Computed values

CaAuGa (No. 12), (1 0 0) facet, 7.7 Å thin film
functional: SCAN+rVV10
density of states within about 0.2 eV of the Fermi energy: 0.621 states/eV per atom

Ir₂Rh (No. 164), (0001) facet, 13.2 Å thin film
functional: HSE06
density of states within about 0.2 eV of the Fermi energy: 0.859 states/eV per atom

Tb₂Pd₂In (No. 127)
functional: PBEsol
density of states within about 0.2 eV of the Fermi energy: 3.450 states/eV per atom
spin polarisation near the Fermi level: -82.85 %
largest atomic spin magnetic moment: 5.857 Bohr magnetons
experimental value: ordered moment 8.7 μB (for Tb, 1.7 K, neutron powder diffraction)

Ta3NbV (C2/m), (100) surface, 6.6 Å film
functional: LDA
density of states within about 0.2 eV of the Fermi energy: 1.461 states/eV per atom

MgScIr₂Ga₂ (No. 164), (112̄0) facet, 6.5 Å thin film
functional: PBEsol
density of states within about 0.2 eV of the Fermi energy: 0.440 states/eV per atom

AgCrTe₂ (No. 166), (112̄0) facet, 3.9 Å thin film
functional: HSE06
remark: doubtful
density of states within about 0.2 eV of the Fermi energy: 0.232 states/eV per atom

La3Ni3Ge2, (001) film, about 8 Å thick (on the ordered crystal's own axes), with Sc for the outermost La
functional: r2SCAN
density of states within about 0.2 eV of the Fermi energy: 1.149 states/eV per atom

YZrP₂ (No. 166)
functional: r2SCAN
density of states within about 0.2 eV of the Fermi energy: 0.374 states/eV per atom
⟨vF⟩: 6.520 10⁵ m/s

Sc₂InS, (112̄0)-oriented film, approximately 9 Å thick, indexed in the ordered unit cell, with Se on the outermost S sites
functional: HSEsol
density of states within about 0.2 eV of the Fermi energy: 0.497 states/eV per atom

Ti4SiC2Sb (P-6m2), (11-20) surface, 7.8 Å film
functional: r2SCAN+SOC
density of states within about 0.2 eV of the Fermi energy: 0.460 states/eV per atom

YPt₃P (No. 107), (1 0 0) facet, 4.0 Å thin film
functional: r2SCAN
density of states within about 0.2 eV of the Fermi energy: 0.416 states/eV per atom

La2ZnVO6 (R-3)
functional: PBEsol
density of states within about 0.2 eV of the Fermi energy: 0.484 states/eV per atom
spin polarisation near the Fermi level: 100 %
largest atomic spin magnetic moment: 0.787 Bohr magnetons

Ta2NbRu (Fm-3m)
functional: LDA
density of states within about 0.2 eV of the Fermi energy: 0.632 states/eV per atom
⟨vF⟩: 5.015 10⁵ m/s

Zr₂RhAu₆ (No. 12), (0 0 1) facet, 6.2 Å thin film
functional: HSE06
remark: doubtful
density of states within about 0.2 eV of the Fermi energy: 0.610 states/eV per atom

Sc₂Mn₃Ge (No. 194), (101̄0) facet, 8.5 Å thin film
functional: PBEsol
density of states within about 0.2 eV of the Fermi energy: 0.944 states/eV per atom
spin polarisation near the Fermi level: 6.75 %
largest atomic spin magnetic moment: 3.299 Bohr magnetons

Sc2RuNi (Fm-3m), (110) surface, 6.7 Å film
functional: HISS
density of states within about 0.2 eV of the Fermi energy: 0.395 states/eV per atom